DFT results

## Pd5B in P21/c
r²SCAN results
volume per atom: 14 A^3/atom

## Sc3ZrO in P4/mmm
r²SCAN+rVV10 results
volume per atom: 19 A^3/atom

## Mg4Ag3 in I4/mmm
r²SCAN results
volume per atom: 19 A^3/atom

## Cu5ZnGa4 in P4/mmm
r²SCAN results
volume per atom: 13 A^3/atom

## Li2Sn2S3 in C2/m
r²SCAN+rVV10 results
volume per atom: 21 A^3/atom

## CsAgNpS3 in Cmcm
r²SCAN+rVV10 results
volume per atom: 27 A^3/atom
lab value: volume 26.86 Å³/atom (100 K, diffraction)

## ScMnGe in P-62m
r²SCAN results
volume per atom: 17 A^3/atom

## NaAu3O4 in P21/c
r²SCAN results
volume per atom: 14 A^3/atom

## Rb2W2O7 in P21/c
r²SCAN+U results
volume per atom: 15 A^3/atom

## IrSbS in Pca21
rev-vdW-DF2 results
volume per atom: 19 A^3/atom
lab value: volume 18.23 Å³/atom (diffraction)

## Sc2TeSe2 in Immm
r²SCAN results
volume per atom: 27 A^3/atom

## chalcopyrite magnesium silicon arsenide
HSE06+D3 results
volume per atom: 22 A^3/atom

## TmRuZn in Imma
r²SCAN results
volume per atom: 17 A^3/atom

## Cu2MnSe4 in Imma
r²SCAN results
volume per atom: 20 A^3/atom

## gallium tantalate (GaTaO4) in C2/m
r²SCAN results
volume per atom: 12 A^3/atom

## Ce3HfSb5 in P63/mcm
r²SCAN results
volume per atom: 28 A^3/atom

## Hf2Zr2N3 in C2/m
r²SCAN results
volume per atom: 14 A^3/atom

## Y7In3N2 in I4/mmm
r²SCAN results
volume per atom: 24 A^3/atom

## AgCdAlTe3 in Cm
r²SCAN results
volume per atom: 32 A^3/atom

## tetraarsenic trisulfide (As4S3) in Pnma
HSE06+D3 results
volume per atom: 24 A^3/atom
lab value: volume 26.08 Å³/atom (diffraction)

## K3Zn2F7 in I4/mmm
r²SCAN results
volume per atom: 14 A^3/atom
lab value: volume 14.60 Å³/atom (diffraction)

## BiScS3 in R3c
r²SCAN+rVV10 results
volume per atom: 24 A^3/atom

## manganese (Mn) in Im-3m
r²SCAN+rVV10 results
volume per atom: 15 A^3/atom
lab value: Mn (I-43m): volume 12.21 Å³/atom (298 K, diffraction)

## SrBe13 in Fm-3c
r²SCAN results
volume per atom: 10 A^3/atom